DFT results

| compound | symmetry | system | theory | remark | ω_max(Γ) [cm^-1] | measured |
|---|---|---|---|---|---|---|
| NbTaN₂ | P3̄m1 | - | PET-OMat-S (machine-learned potential) | without LO-TO splitting | 519 | - |
| InGa₂As₃ | I4̄m2 | - | PET-OMAD-S (machine-learned potential) | without LO-TO splitting | 246 | - |
| Cd₂SeTe | P4̄m2 | -1.6% biaxial strain parallel to (001) | GGA-PBEsol | without LO-TO splitting | 170 | - |
| BAlSb₂ | P4̄m2 | - | MACE-MPA-0 (machine-learned potential) | without LO-TO splitting | 408 | - |
| Nb₂TiVO₈ | Cmm2 | - | PET-OMat-S (machine-learned potential) | without LO-TO splitting | 752 | - |
| Hg2AsBr | R3m | - | PET-MAD-S 1.6 (machine-learned potential) | without LO-TO splitting | 202 | - |
| CsW₂C₆ | Fd3̄m | - | PET-MAD-S 1.6 (machine-learned potential) | without LO-TO splitting | 937 | - |
| LaRu₃Pb₂ | P6/mmm | - | SevenNet-l3i5 (machine-learned potential) | without LO-TO splitting | 205 | - |
| ScCu₂ | P6/mmm | at 3 GPa | vdW-DF-cx | without LO-TO splitting | 261 | - |
| MnFe₂Co₉ | P4/mmm | - | PET-OMat-S (machine-learned potential) | without LO-TO splitting | 280 | - |
| L12 Pt₃Fe | Pm3̄m | - | GGA-PBE | not the ground state; without LO-TO splitting | 181 | - |
| In2SeS | R3m | - | PET-OMat-S+D3(BJ) (machine-learned potential) | without LO-TO splitting | 264 | - |
| Pb₄Sn₃S₅Se₂ | R3m | - | PET-MAD-S 1.6 (machine-learned potential) | without LO-TO splitting | 237 | - |
| cassiterite (SnO₂) | - | +1.5% biaxial strain parallel to (001) | LDA | without LO-TO splitting | 731 | unstrained SnO2 (rutile, P42/mnm): highest zone-centre phonon = 782 cm⁻¹ (single crystal, B2g, Raman active) |
| hcp Cu | - | +1.2% biaxial strain parallel to (112̄0) | GGA-PBEsol | without LO-TO splitting | 246 | - |
| rock-salt SrSe | - | -2.4% strain applied along the [001] axis | GGA-PBEsol | without LO-TO splitting | 164 | unstrained SrSe (Fm-3m): zone-centre TO phonon = 141 cm⁻¹ |
| CsCl-type SiRu | - | -0.8% biaxial strain parallel to (001) | PET-OMat-S (machine-learned potential) | without LO-TO splitting | 243 | - |
| CdSbAlS₄ | I4̄ | - | PET-OMAD-S (machine-learned potential) | without LO-TO splitting | 426 | - |
| Fe₃CoPtNi | P4mm | - | EAM (force field) | doubtful: it relaxed to a cell whose proportions differ from the given one's by over 8%; without LO-TO splitting | 284 | - |
| monoclinic Ag₃VO₄ | - | -1.5% biaxial strain parallel to (001) | r²SCAN | without LO-TO splitting | 813 | unstrained Ag3VO4 (C2/c): highest zone-centre phonon = 822 cm⁻¹ (powder, 295 K, Raman spectroscopy) |
| Ag₂Au₇Sn₃ | P3m1 | - | MACE-MPA-0 (machine-learned potential) | without LO-TO splitting | 118 | - |
| orthorhombic SiSe₂ | Ibam | +1.5% biaxial strain parallel to (001) | CHGNet 0.3.0+D3(BJ) (machine-learned potential) | without LO-TO splitting | 402 | unstrained SiSe2 (bulk chain structure of edge-sharing tetrahedra, Ibam): highest zone-centre phonon = 515 cm⁻¹ (Raman) |
| delta2-MoN | - | -1.5% strain applied along the [11̄00] axis | GGA-PBE | without LO-TO splitting | 612 | - |
| Mo₂SSe₂Te | P3m1 | +0.8% biaxial strain parallel to (0001) | PBE+D3(BJ) | without LO-TO splitting | 420 | - |
| HgZnSe₂ | R3̄m | - | PET-MAD-S 1.6 (machine-learned potential) | without LO-TO splitting | 163 | - |
| AuNi₂ | Immm | - | MACE-MPA-0 (machine-learned potential) | without LO-TO splitting | 219 | - |
| anatase-type ZrO₂ | - | +2% biaxial strain parallel to (001) | BLYP | without LO-TO splitting | 541 | unstrained ZrO2 (monoclinic, P21/c): highest zone-centre phonon = 753 cm⁻¹ (powder, Raman spectroscopy) |
| NaLiCu₂Se₂ | P4mm | +3% strain applied along the [001] axis | PW91 | without LO-TO splitting | 208 | - |
| GaAlNP | P3m1 | -2% strain applied along the [112̄0] axis | GGA-PBEsol | without LO-TO splitting | 664 | - |
| HfZrO₄ | P4̄m2 | - | AM05 | without LO-TO splitting | 654 | - |
| Nb₆InGa | Pm3̄ | - | MACE-MPA-0 (machine-learned potential) | without LO-TO splitting | 121 | - |
| Li₂MgTa₂O₇ | I4/mmm | - | SevenNet-l3i5+D3(BJ) (machine-learned potential) | without LO-TO splitting | 815 | - |